Simulation summary

AM05 run on anatase O2Ti finished: calculated energy gap = 2.06 eV; vs experiment: band gap 3.2 eV (anatase)
r²SCAN run on TiTa4NbC6 (P3m1) finished: ρ(300 K) = 24.0 μΩ cm
r2SCAN+D3(BJ) run on In2Li2SSe4Zn (Cm, no. 8) finished: average high-frequency dielectric constant = 5.529, polarization-averaged long-wavelength refractive index = 2.351
PBEsol run on In2Pd (Fm-3m, no. 225) finished: mean atomic volume = 21.4 Å³ per atom
MS1 run on As4CdGeHgSn (I-4, no. 82) finished: mean atomic volume = 26.9 Å³ per atom
r²SCAN run on CdLa2PbO6 (R3) finished: effective mass of electrons = 0.58 m₀
PBEsol run on BaMg2Zn (R3m) (remark: without LO-TO splitting) finished: top zone-centre optical mode = 256 cm-1
HSE06 run on Ag2Al5 (C2/m, no. 12) finished: density of states within about 0.2 eV of the Fermi energy = 0.283 states/eV per atom
LDA (VWN) run on CuKTe (P6_3/mmc, no. 194) finished: calculated smallest direct gap = 0.495 eV
r²SCAN run on Ra4As3PH4 (R3m) finished: density = 5.662 g/cm3, average nearest-neighbor distance = 2.008 Å, a-axis lattice constant = 10.33 Å, cell length c = 11.09 Å, mean nearest-neighbour distance of As = 1.541 Å, mean nearest-neighbour distance of P = 1.442 Å
BLYP+D3 run on PSi (R-3m, no. 166), -1% biaxial strain in the (0001) plane finished: calculated smallest direct gap = 2.127 eV; vs experiment: unstrained PSi (Cmc21): band gap 1.71 eV
PBEsol run on AlPdYZn2 (Imm2, no. 44) finished: density = 6.590 g/cm3, average nearest-neighbor distance = 2.613 Å, a-axis lattice constant = 3.920 Å, lattice parameter b = 3.962 Å, cell length c = 11.46 Å, mean bond length between the Y site and its 16 nearest neighbours = 3.264 Å
MACE-MPA-0 (machine-learned potential) run on MnOZr3 (Pm-3m, no. 221) (remark: without LO-TO splitting) finished: top zone-centre optical mode = 377 cm-1
PBEsol run on SSe5Zn6 (P3m1, no. 156) finished: calculated smallest direct gap = 1.311 eV
r2SCAN+rVV10 run on HfTe2 (P63mc) (remark: without LO-TO splitting) finished: top zone-centre optical mode = 188 cm-1
r²SCAN run on Rh3Ti (Pm-3m, no. 221), +3% uniaxial strain along [111], other dimensions held finished: density of states within about 0.2 eV of the Fermi energy = 0.895 states/eV per atom, average vF = 4.140 10⁵ m/s, strain-induced change in total energy = 18.02 meV atom⁻¹, uniaxial stress (tension positive) = 13.16 GPa
HSE06 run on Se2Ti (Pbcn, no. 60) finished: calculated smallest direct gap = 0.646 eV; vs experiment: Se2Ti (P-3c1): band gap 0.15 eV (film, 1 layer, 10 K, ARPES)
PBEsol run on LaAlGe (P6/mmm), on the lattice of LaGaGe finished: ρλ figure of merit for c-axis transport = 29.93 10⁻¹⁶ Ω m²
HISS run on Pt2RhSc (P4/mmm, no. 123), +2% uniaxial strain along [100], other dimensions held (remark: without LO-TO splitting) finished: top zone-centre optical mode = 242 cm-1
HSE06 run on CsNaO6Ta2 (Fm-3m, no. 225) finished: mean atomic volume = 13.0 Å³ per atom
r²SCAN run on Ag2MgSiTe4 (I-42m, no. 121) finished: calculated smallest direct gap = 0.984 eV
PBEsol run on F3Li2NaO3W (R3, no. 146) finished: effective mass of electrons = 4.52 m₀
PET-OMat-S (machine-learned potential) run on Mn3Nb2V (P4/mmm, no. 123), on the lattice of TaNb2Mn3 (remark: without LO-TO splitting) finished: top zone-centre optical mode = 302 cm-1
PBEsol run on NbO7Sr2Ta (Cm, no. 8), -4.5% biaxial strain in the (001) plane finished: static relative permittivity = 9.3